DFT results

* LaFCl₂ [C2/c, no. 15]: PBEsol+U calculated bandgap 4.46 eV
* CuZnGe [F-43m]: r²SCAN calculated bandgap 0.00 eV
* Pt₃Sc₂Mg₂ [R3̄m, no. 166]: HSE12 calculated bandgap 0.00 eV
* RbKGeAs₂ [Ima2, no. 46]: DD-r²SCANH calculated bandgap 2.03 eV
* GaAl2BP4 [R3m]: HSE calculated bandgap 1.79 eV
* Zn₂Rh₃Sr [P6/mmm, no. 191]: HSE calculated bandgap 0.00 eV
* Co₄P₄SeS₃ [R3, no. 146], under biaxial strain of +2.4% in the (101̄0) plane: HSE calculated bandgap 1.77 eV
* InMg₂PN₄ [Pmn2₁, no. 31]: HSE calculated bandgap 3.22 eV
* Pt₃PdCa₂ [R3̄m, no. 166]: DFT-LDA calculated bandgap 0.00 eV
* zinc-blende MgSe, under biaxial strain of +1.2% in the (111) plane: HSE calculated bandgap 3.47 eV; vs measured: unstrained MgSe (zinc blende, F-43m): band gap 4.05 eV (300 K)
* GaAgSTe [I2₁2₁2₁, no. 24]: DFT-LDA calculated bandgap 0.49 eV
* CdSi [Pnma], on the lattice of MgSi: r²SCAN calculated bandgap 0.00 eV
* PdSr₂Ge [Amm2, no. 38], in the unit cell of Ba₂PdGe: r²SCAN calculated bandgap 0.00 eV
* Ga₂In₄P₃As₃ [P3m1, no. 156], under 2 GPa: rSCAN calculated bandgap 0.48 eV
* HgCd₄S₄Te [Imm2, no. 44], under biaxial strain of +2% in the (001) plane: HSE calculated bandgap 1.18 eV
* Bi₂OS₂ [Ibam, no. 72], sheared by +3% between the [100] and [001] axes: HISS+SOC calculated bandgap 1.78 eV; vs measured: unstrained Bi2OS2 (tetragonal layered, CeOBiS2 type, P4/nmm): band gap 0.99 eV (powder, diffuse reflectance)
* chalcopyrite InCuTe₂: HSE calculated bandgap 0.98 eV; vs measured: band gap 1.06 eV
* Ag₂S [C2/m, no. 12]: HSE06+D3(BJ) calculated bandgap 0.00 eV; vs measured: Ag2S (P21/c): band gap 1.1 eV (approximate)
* TiHf₂N₂ [R3̄m, no. 166], sheared by +2.25% between the [0001] and [11̄00] axes: PBEsol+DMFT calculated bandgap 0.00 eV
* GaCuAgSc [F4̄3m, no. 216]: vdW-DF-cx calculated bandgap 0.00 eV
* Te₂Se [R3m, no. 160], under biaxial strain of -1.2% in the (0001) plane: evGW@r²SCAN calculated bandgap 0.77 eV
* SnAl₂Se [I4̄2d, no. 122], (110)-plane biaxial strain: +3%, cell clamped out of plane: evGW0@r²SCAN calculated bandgap 1.37 eV
* Zn₅Ca₃O₈ [P3m1, no. 156]: evGW0@PBEsol calculated bandgap 2.84 eV
* AlGaZnSeTe₃ [P1, no. 1]: GGA-PBEsol calculated bandgap 1.25 eV